Simulation summary

Calculations on InSb2AlAs4 (I-4, no. 82) with LAK yield a theoretical Eg of 0.00 eV.

With DFT-r2SCAN, we obtain for Pd5Zn6 (C2/m) a shortest interatomic distance d_min of 2.566 Å.

Calculations on WC-type ZrSe (P-6m2) with DFT-r2SCAN yield a C44 of 121.4 GPa, a ν_VRH of 0.241, a longitudinal wave velocity of the polycrystalline aggregate of 5.732 km/s, a polycrystalline transverse sound velocity of 3.349 km/s and a Debye temperature from elastic constants of 406.5 K.

Calculations on a Ta7Mo(100) slab (I4/mmm, no. 139) (4.6 Å thick layer) with r²SCAN+rVV10 yield a theoretical Eg of 0.00 eV.

With DFT-HSE06, we obtain for the neutral Nb vacancy (next to 4 Al, 6 Nb and 4 W) in Nb5W4Al (P4/mmm, no. 123) (calculated in a cell of 40 atoms) an average DOS within approximately ±0.4 eV of the Fermi level of 0.565 states/eV per atom.

Calculations on the neutral Ba vacancy (16-fold site) in Ba3Au2In7 (C2/m, no. 12) (relative to the pure elements, supercell of 36 atoms) with DFT-r2SCAN (remark: doubtful: it includes the strain energy of another functional's geometry) yield a ΔEf of 2.02 eV.

With MACE-MPA-0 (machine-learned potential), we obtain for Co on the Nb site (site 2 of 2) in NbSe2 (P6_3/mmc, no. 194) (1/12 substitution) (remark: doubtful: it includes the strain energy of another functional's geometry) a substitution energy E_sub of 2.38 eV.

Calculations on the (110) surface of CuMoO4 (Cmcm) (14.4 Å film) with HISS yield an E_vac − E_VBM of 6.69 eV.

With HSEsol, we obtain for SrBiO2Cl (P2_1/m, no. 11) a theoretical minimum direct energy gap of 5.005 eV and a harmonic mean of the directional hole effective masses of 1.494 m₀. When SrBiO2Cl (Cmcm) is measured, the band gap is 3.5 eV (powder).

With DFT-PBEsol, we obtain for a V3Zn3Al(0001) slab (P6_3/m, no. 176) (6.5 Å thick layer) a work function Φ of 4.50 eV.

With DFT (LDA), we obtain for the neutral Mn vacancy in HMnOCl (Cmc2_1, no. 36) (calculated in a cell of 32 atoms) a theoretical largest energy gap near the Fermi level of 0.820 eV and a theoretical occupied-unoccupied gap of 0.000 eV.

With DFT-r2SCAN, we obtain for a Sc2Se2Te(100) slab (Immm, no. 71) (5.9 Å thick layer) an EA of 4.52 eV.